{"formula": "2H-SiC", "xc": "DFT-HSE06", "theoretical maximum gap around the Fermi energy [eV]": 3.162, "theoretical HOMO-LUMO energy gap ΔE_HL [eV]": 3.162, "expt.": "band gap 3.2 eV (2H)"}
{"formula": "TiRuAl2", "sg": "F-43m", "case": "neutral ruthenium-on-aluminum antisite defect (RuAl) (next to 4 Al and 4 Ru), 32 atoms per supercell", "xc": "DFT-HSE06", "theoretical maximum gap around the Fermi energy [eV]": 0.301, "theoretical HOMO-LUMO energy gap ΔE_HL [eV]": 0.301, "net spin magnetisation per cell [Bohr magnetons]": 5, "maximum site-projected spin moment [Bohr magnetons]": 1.790}
{"formula": "Zr2Br3Cl3", "sg": "P-62m", "xc": "r2SCAN+D3(BJ)", "theoretical maximum gap around the Fermi energy [eV]": 1.711, "theoretical HOMO-LUMO energy gap ΔE_HL [eV]": 0.365}
{"formula": "Ca3N2", "sg": "R-3c", "case": "Bi substituting for Ca, 1 in 18", "xc": "DFT-HSE06", "theoretical maximum gap around the Fermi energy [eV]": 0.804, "theoretical HOMO-LUMO energy gap ΔE_HL [eV]": 0.804, "net spin magnetisation per cell [Bohr magnetons]": 1, "maximum site-projected spin moment [Bohr magnetons]": 0.172, "expt.": "undoped Ca3N2 (α, anti-bixbyite, Ia-3): band gap 1.55 eV"}
{"formula": "Ga2S2Te", "sg": "I41md", "case": "tantalum dopant on a gallium site (TaGa), sublattice concentration 1/16", "xc": "MS-B86bl", "theoretical maximum gap around the Fermi energy [eV]": 1.337, "theoretical HOMO-LUMO energy gap ΔE_HL [eV]": 0.547}
{"formula": "tetragonal Cu2CdGeSe4", "case": "phosphorus dopant on a selenium site (PSe), sublattice concentration 1/16", "xc": "DFT-HSE06", "theoretical maximum gap around the Fermi energy [eV]": 0.772, "theoretical HOMO-LUMO energy gap ΔE_HL [eV]": 0.000, "expt.": "undoped Cu2CdGeSe4 (I-42m): band gap 1.29 eV (300 K)"}
{"formula": "W2MoSe2Te4", "sg": "P-6m2", "case": "neutral Se-on-Te antisite (site 1 of 2), 36-atom cell", "xc": "r2SCAN+rVV10", "theoretical maximum gap around the Fermi energy [eV]": 0.297, "theoretical HOMO-LUMO energy gap ΔE_HL [eV]": 0.297}
{"formula": "NaLiZnTe2", "sg": "P3m1", "xc": "DFT-HSE06", "theoretical maximum gap around the Fermi energy [eV]": 1.773, "theoretical HOMO-LUMO energy gap ΔE_HL [eV]": 1.773}
{"formula": "Ba2PbB6O12", "sg": "R-3", "case": "neutral boron vacancy (VB), 42 atoms per supercell", "xc": "DD-PBE0", "theoretical maximum gap around the Fermi energy [eV]": 4.069, "theoretical HOMO-LUMO energy gap ΔE_HL [eV]": 4.069, "net spin magnetisation per cell [Bohr magnetons]": 1, "maximum site-projected spin moment [Bohr magnetons]": 0.594}
{"formula": "Mo4S5Se3", "sg": "P3m1", "xc": "HSE06+D3(BJ)", "theoretical maximum gap around the Fermi energy [eV]": 0.372, "theoretical HOMO-LUMO energy gap ΔE_HL [eV]": 0.372}
{"formula": "InAl3P2As2", "sg": "R3m", "case": "Se substituting for P (site 3 of 4), 25% Se", "xc": "r2SCAN+D3(BJ)-ATM", "theoretical maximum gap around the Fermi energy [eV]": 0.738, "theoretical HOMO-LUMO energy gap ΔE_HL [eV]": 0.000}
{"formula": "Cu2ZnSnO4", "sg": "C2/m", "xc": "DD-RSH-CAM", "theoretical maximum gap around the Fermi energy [eV]": 2.674, "theoretical HOMO-LUMO energy gap ΔE_HL [eV]": 2.674}
{"formula": "Be4CoAl", "sg": "F-43m", "xc": "r2SCAN0", "theoretical maximum gap around the Fermi energy [eV]": 1.507, "theoretical HOMO-LUMO energy gap ΔE_HL [eV]": 1.507}
{"formula": "KLa2TaO6", "sg": "C2/m", "xc": "DFT-r2SCAN", "theoretical maximum gap around the Fermi energy [eV]": 4.283, "theoretical HOMO-LUMO energy gap ΔE_HL [eV]": 4.283}
{"formula": "GaAl2B2As5", "sg": "R3m", "case": "tin dopant on a gallium site (SnGa), sublattice concentration 1/4", "xc": "DFT-HSE06", "theoretical maximum gap around the Fermi energy [eV]": 1.013, "theoretical HOMO-LUMO energy gap ΔE_HL [eV]": 0.000}
{"formula": "In2CrAlO6", "sg": "R3", "case": "fluorine dopant on an oxygen site (FO) (site 2 of 2), doped with 16.7% fluorine", "xc": "DFT-PBEsol", "remark": "doubtful: the moment doesn't fit the electron count, so bands are partly filled on this k-mesh", "theoretical maximum gap around the Fermi energy [eV]": 1.820, "theoretical HOMO-LUMO energy gap ΔE_HL [eV]": 0.000}